GGA-PBEsol run on cubic AlN in No. 216, (001) in-plane biaxial strain of -3% finished: V/N = 10 Å³/atom; vs measured: unstrained AlN (P63mc): volume = 10.43 Å³/atom (diffraction)
r²SCAN run on Li7TaO6 in No. 146, (0001) in-plane biaxial strain of -2.4% finished: V/N = 9 Å³/atom
AM05 run on CaAuZn2Sn in I4mm finished: V/N = 21 Å³/atom
PET-OMat-S (machine-learned potential) run on Sc3RuAg2 in No. 123 finished: V/N = 19 Å³/atom